DFT results

compound & space group & system & functional & remark & result & observed \\
\hline
orthorhombic V$_{2}$NbTa$_{2}$C$_{5}$ & Immm & +1.2% strain applied along the [010] axis & MACE-MPA-0 (machine-learned potential) & - & energy relative to the unstrained structure 2.712 meV/atom; σ (uniaxial, tension positive) 6.803 GPa & - \\
cubic ThSi$_{2}$ & Fm$\bar{3}$m & - & r2SCAN meta-GGA & - & calculated band-gap energy 0.0 eV & ThSi2 (I41/amd): band gap = 0 eV (a metal, no gap) \\
orthorhombic Ti$_{4}$CN$_{3}$ & Cmmm & (100) plane strained biaxially by +1% & DFT (PBEsol) & - & near-Fermi-level density of states (DOS, window half-width ≈ 0.2 eV) 0.365 states/eV per atom; energy relative to the unstrained structure 3.522 meV/atom; average in-plane stress (tensile positive) 6.072 GPa & - \\
hcp Na & - & - & RPBE+D3 & - & near-Fermi-level density of states (DOS, window half-width ≈ 0.2 eV) 0.480 states/eV per atom; average Fermi velocity 10.41 10⁵ m/s & - \\
orthorhombic KNaNiF$_{4}$ & Fmm2 & (110) plane strained biaxially by -1% & DFT (PBE) & - & mean atomic volume 14 A^3/atom & - \\
wurtzite ZnO & P6$_{3}$mc & - & DFT (PBE) & - & calculated band-gap energy 0.7 eV & band gap = 3.2 eV (wurtzite) \\
monoclinic MgTiO$_{3}$ & C2/c & - & SevenNet-0 (machine-learned potential) & - & mean atomic volume 12 A^3/atom & MgTiO3 (R-3): volume = 10.25 Å³/atom (diffraction) \\
MgSiO3 & Ibam & - & PBE+D3(BJ) & - & E$_{form}$ -2.8 eV/atom & MgSiO3 (enstatite, Pbca): formation enthalpy = -1548.9 kJ/mol (298 K) \\
monoclinic Lu$_{2}$HfSiO$_{7}$ & Cm & - & SevenNet-0 (machine-learned potential) & - & E$_{form}$ -3.4 eV/atom & - \\
Ga4AlAs5 & Cm & -1% uniaxial strain along [010] & PBE0@PBE & - & calculated lowest direct bandgap 1.758 eV & Al0.2Ga0.8As (alloy, F-43m): band gap = 1.7 eV (film, host layers of quantum well solar cell) \\
CuNi2S4 & Fd-3m & - & SevenNet-0 (machine-learned potential) & - & Hill-averaged shear modulus G$_{H}$ 30.70 GPa; Young's modulus E in the Hill approximation 84.26 GPa; elastic tensor component C$_{11}$ 138.5 GPa; elastic tensor component C$_{12}$ 95.66 GPa; elastic tensor component C$_{44}$ 39.05 GPa; isotropic Poisson ratio (VRH) 0.372 & - \\
rhombohedral ZnZrH$_{6}$ & R$\bar{3}$m & at 5 GPa & vdW-DF2 & - & calculated band-gap energy 0.0 eV & - \\
tetragonal LiGaO$_{2}$ & P4$_{1}$2$_{1}$2 & - & optB88-vdW & - & hole effective mass m$_{h}$* harmonically averaged over directions 1.736 mₑ & - \\
cubic Cs$_{2}$AgSbCl$_{6}$ & - & - & PET-MAD-S 1.6+D3(BJ) (machine-learned potential) & - & mean atomic volume 30 A^3/atom & volume = 30.32 Å³/atom (213 K, diffraction) \\
cubic GaSb & - & - & PET-OMat-S+D3(BJ) (machine-learned potential) & - & hardness (Vickers, empirical estimate) 4.592 GPa; longitudinal acoustic velocity (polycrystalline average) 4.024 km s⁻¹; S-wave velocity of the polycrystalline material 2.347 km s⁻¹; Debye temperature derived from elastic moduli 252.8 K & Knoop hardness = 448 kgf/mm² (zincblende, 300 K), longitudinal speed of sound = 4.3 km/s, transverse speed of sound = 2.52 km/s, Debye temperature = 269 K (cubic, 300 K) \\
orthorhombic La$_{2}$Fe$_{3}$C$_{6}$ & Cmmm & - & DFT (PBE) & - & mean atomic volume 11 A^3/atom & - \\
K6RhCrF12 & R-3m & - & DFT (PBE) & doubtful & electron effective mass 6.79 mₑ & - \\
tetragonal HfWO$_{5}$ & I4mm & - & PET-MAD-S 1.6 (machine-learned potential) & - & mean atomic volume 19 A^3/atom & - \\
hexagonal MgRh$_{6}$P$_{4}$ & P$\bar{6}$m2 & (0001) plane strained biaxially by +2% & DFT (PBE) & - & calculated band-gap energy 0.0 eV & - \\
alpha-MnSO$_{4}$ & - & +1.6% strain applied along the [010] axis & DFT (PBE) & - & mean atomic volume 13 A^3/atom & unstrained MnSO4 (Cmcm): volume = 12.09 Å³/atom (diffraction) \\
tetragonal MnFeCo$_{6}$ & P4/mmm & - & MEAM (force field) & - & elastic tensor component C$_{44}$ 103.0 GPa; isotropic Poisson ratio (VRH) 0.329; longitudinal acoustic velocity (polycrystalline average) 5.950 km s⁻¹; S-wave velocity of the polycrystalline material 3.006 km s⁻¹; Debye temperature derived from elastic moduli 447.9 K & - \\
WMo3S8 & Imm2 & -0.5% biaxial strain in the (010) plane & GFN1-xTB (tight binding) & doubtful: it relaxed to a cell whose proportions differ from the given one's by over 8% & mean atomic volume 17 A^3/atom & - \\
A15 V$_{3}$Pt & - & (110) plane strained biaxially by +3% & DFT (PBE) & - & near-Fermi-level density of states (DOS, window half-width ≈ 0.2 eV) 1.420 states/eV per atom; average in-plane stress (tensile positive) 9.921 GPa & - \\
Hf3S4Se2 & - & sheet, -0.75% biaxial strain in its plane & DFT (PBEsol) & - & E$_{vac}$ − E$_{CBM}$ 5.1 eV & - \\
orthorhombic Sn$_{2}$GeSi$_{7}$ & Imm2 & - & r2SCAN meta-GGA & - & mean atomic volume 23 A^3/atom & - \\
GeBi2S2Te2 & I-4m2 & - & r2SCAN meta-GGA & - & volumetric mass density 6.425 g/cm^3; average nearest-neighbor distance 2.890 Å; unit-cell edge length a 5.899 Å; lattice parameter c 12.03 Å; mean bond length between the Bi site and its 6 nearest neighbours 2.958 Å & - \\
tetragonal PbTiO$_{3}$ & P4mm & - & DFT (PBEsol) & - & unit-cell edge length a 3.862 Å; volumetric mass density 7.927 g/cm^3; average nearest-neighbor distance 1.991 Å; maximum distance from O to its first-shell neighbors 1.967 Å & a = 3.89, c = 4.13 Å (tetragonal perovskite, 300 K, diffraction), density = 7.95 g/cm³ (tetragonal, single crystal, 293 K) \\
trigonal CaMg$_{2}$PBi & P3m1 & - & r2SCAN meta-GGA & - & hole effective mass m$_{h}$* harmonically averaged over directions 0.246 mₑ & - \\
orthorhombic Ga$_{3}$P$_{2}$Sb & Imm2 & - & PBE+D3(BJ) & - & mean atomic volume 23 A^3/atom & - \\
orthorhombic Pb$_{2}$Zr$_{2}$N$_{3}$F$_{3}$ & Pmmm & - & DFT (PBE) & - & E$_{form}$ -1.5 eV/atom & - \\
rhombohedral Sc$_{2}$InGa$_{2}$N$_{5}$ & R$\bar{3}$m & - & DFT (PBE) & - & hole effective mass m$_{h}$* harmonically averaged over directions 0.693 mₑ & - \\
rutile (TiO$_{2}$) & - & - & DFT-LDA & - & mean atomic volume 10 A^3/atom & volume = 10.41 Å³/atom (diffraction) \\